{"formula": "tetragonal Zr2N", "sg": "P4_2/mnm, No. 136", "xc": "r2SCAN meta-GGA", "electron-phonon resistivity at 300 K [micro-ohm cm]": 27.6}
{"formula": "rhombohedral NaAlSe2", "sg": "R-3m, No. 166", "xc": "PET-OMat-S (machine-learned potential)", "bulk modulus [GPa]": 46}
{"formula": "pyrite-type GeN2", "sg": "Pa-3, No. 205", "case": "at 20 gigapascals", "xc": "DD-r2SCANH", "theoretical smallest valence-to-conduction band gap at the same k-point [eV]": 5.580}
{"formula": "Ga2B4As3Sb3", "sg": "P3m1", "case": "+1% biaxial strain in the (0001) plane", "xc": "r2SCAN meta-GGA", "lattice parameter a [Å]": 3.791, "c-axis lattice parameter [Å]": 18.50, "D_calc [g/cm3]": 5.572, "nearest-neighbor distance averaged over all atoms [Å]": 2.236, "shortest bond length from B to its first coordination sphere [Å]": 2.069, "longest B–X distance (X = first-shell neighbor) [Å]": 2.313}
{"formula": "orthorhombic Sr2Co3O5", "sg": "Immm, No. 71", "xc": "HISS", "remark": "doubtful: it relaxed to a cell whose proportions differ from the given one's by over 8%", "largest atomic spin magnetic moment [μ_B]": 2.635}
{"formula": "ilmenite NiTiO3", "sg": "R-3", "case": "+1.5% uniaxial strain along [1-100]", "xc": "r2SCAN meta-GGA", "remark": "not the ground state", "lowest optical-branch frequency at the BZ center (negative for an imaginary mode) [1/cm]": 192.9}
{"formula": "Zn2SiO4", "sg": "I-42m", "xc": "DFT-LDA", "cell volume per atom [Å³ per atom]": 11.6, "measured": "Zn2SiO4 (R-3): volume 12.52 Å³/atom (diffraction)"}
{"formula": "tetragonal Sr3Zn", "sg": "P4/mmm, No. 123", "xc": "BEEF-vdW", "cell volume per atom [Å³ per atom]": 42.7}
{"formula": "tetragonal HfTaIn4", "sg": "P4/mmm, No. 123", "case": "(001) plane strained biaxially by +1%", "xc": "r2SCAN meta-GGA", "lattice parameter a [Å]": 4.322, "c-axis lattice parameter [Å]": 7.270, "D_calc [g/cm3]": 10.01, "nearest-neighbor distance averaged over all atoms [Å]": 2.926, "shortest bond length from Ta to its first coordination sphere [Å]": 3.056, "longest Ta–X distance (X = first-shell neighbor) [Å]": 3.087}
{"formula": "BaPtZn", "sg": "P-6m2", "xc": "rSCAN", "density of states within about 0.2 eV of the Fermi energy [states/eV per atom]": 0.350, "mean Fermi speed [10⁵ m/s]": 5.779}
{"formula": "rhombohedral SnHfO3", "sg": "R3m, No. 160", "xc": "GGA-PBEsol", "extraordinary minus ordinary refractive index": -0.083}
{"formula": "tetragonal ordered Nb2.5Ta0.5Sn", "sg": "P-4m2, No. 115", "xc": "r2SCAN meta-GGA", "cell volume per atom [Å³ per atom]": 18.6}